Computed values

According to PET-MAD-S 1.6 (machine-learned potential), HfZr2Rh6Ga3 in Immm has a shear modulus (Hill average) of 64.31 GPa, a Young's modulus (Hill average) of 172.5 GPa, a highest zone-centre vibration of the computed cell of 221.3 cm⁻¹, an energy of mixing from HfRh2Ga and ZrRh2Ga in the I4/mmm structure of -2.678 meV/atom, a Poisson's ratio (Hill average) of 0.342 and a longitudinal speed of sound in a polycrystal of 5.029 km/s. At the DFT-PBEsol level, TaRuCu4 in F-43m shows a Poisson's ratio (Hill average) of 0.330, a longitudinal speed of sound in a polycrystal of 5.345 km/s, a transverse speed of sound in a polycrystal of 2.694 km/s and an elastic Debye temperature of 388.6 K. According to hybrid DFT (HSE06), AuZn2Al in I-4m2 has a density of states within about 0.2 eV of the Fermi level of 0.321 states/eV per atom, a mean Fermi velocity of 11.22 10⁵ m/s, an elastic constant C11 of 144.2 GPa, an elastic constant C12 of 60.35 GPa, an elastic constant C13 of 80.17 GPa and an elastic constant C33 of 129.8 GPa. At the DFT (r2SCAN) level, Co3Ga2Ge in Cmmm (remark: doubtful: two programs disagree under PBEsol) shows a longest distance from Co to its first shell of neighbours of 2.972 Å. According to rVV10, ICl in P2_1/c has a volume of 33.3 Å³/atom. Experimentally, it has a volume of 35.72 Å³/atom (diffraction). According to PET-OMAD-S (machine-learned potential), NaGaSe2 in R-3m has a lowest optical phonon at the zone centre (negative if imaginary) of 89.38 cm⁻¹. According to DFT (r2SCAN), ZrNbAl4 in F-43m (+1% biaxial strain in the (001) plane) has a volume of 16.9 Å³/atom. According to SevenNet-l3i5 (machine-learned potential), Pb3CdTe2S2 in Pmmm has a formation energy of -0.36 eV/atom. According to DFT (r2SCAN), Pt3Ru3GeSi2 in P-62m has a volume of 14.3 Å³/atom. At the PET-OMAD-S (machine-learned potential) level, NaInO2 in R-3m (remark: without LO-TO splitting) shows a highest zone-center phonon of 465 cm-1. According to DD-PBE0, GaAl2N3 in Imm2 has a computed band gap of 5.01 eV. In experiments on GaAl2N3 (alloy, P63mc), the band gap is 4.87 eV (film, optical transmittance and reflectance). According to DFT-PBEsol, fluorite-type LuH2 in Fm-3m (+1.5% shear strain between [001] and [110]) has a computed band gap of 0.00 eV. Experiment gives unstrained LuH2 (cubic fluorite, Fm-3m) a band gap of 0 eV (metallic, no gap). At the HSEsol level, Pt3Au6ZnHg2 in Cmm2 shows a volume of 16.6 Å³/atom. At the hybrid DFT (HSE06) level, Ga3VO7 in R3m shows a computed smallest direct gap of 5.012 eV. According to MACE-MPA-0 (machine-learned potential), BaSrCu3O5 in Amm2 (-3% biaxial strain in the (001) plane) (remark: without LO-TO splitting) has a highest zone-center phonon of 547 cm-1. According to DFT (r2SCAN), trigonal silver fulminate (AgNCO) has a lattice constant c of 5.673 Å, a density of 3.762 g/cm³ and a mean distance to the nearest neighbour of 1.430 Å. When AgNCO (R-3) is measured, a = 15.427, c = 5.726 Å (trigonal, single crystal, X-ray diffraction) and the density is 3.796 g/cm³ (trigonal, single crystal, X-ray density, X-ray diffraction). At the DFT-PBEsol level, Ca4MgTe5 in Immm (-1% biaxial strain in the (001) plane) shows an energy relative to the unstrained cell of 1.600 meV/atom and a mean in-plane stress, positive in tension of -0.864 GPa. At the DFT-PBEsol level, CsRb2TeF in P4/mmm shows an electron effective mass of 0.25 m_e. According to DFT (r2SCAN), GeS2 in I-42d (+3% biaxial strain in the (001) plane) has a volume of 24.9 Å³/atom. As measured, unstrained GeS2 (I-42d) has a volume of 22.88 Å³/atom (diffraction). At the DFT-PBEsol level, Sr3ZnO4 in I-42m (remark: without LO-TO splitting) shows a highest zone-center phonon of 496 cm-1. According to DFT (LDA), CaMg3SnN4 in Cm has a computed band gap of 0.89 eV. According to hybrid DFT (HSE06), VGeAs in I4mm (remark: doubtful: the run may have ended in a false, metastable or unconverged electronic or spin state; without LO-TO splitting) has a highest zone-center phonon of 271 cm-1. According to PET-OMAD-S (machine-learned potential), lonsdaleite-type Sn has a volume of 34.8 Å³/atom. Experiment gives Sn (I41/amd) a volume of 27.05 Å³/atom (diffraction). At the AM05 level, CrCo5 in Cmmm (remark: doubtful) shows a density of states within about 0.2 eV of the Fermi level of 1.335 states/eV per atom, a spin polarisation near the Fermi level of -37.52 % and a largest spin moment on one atom of 1.553 μB.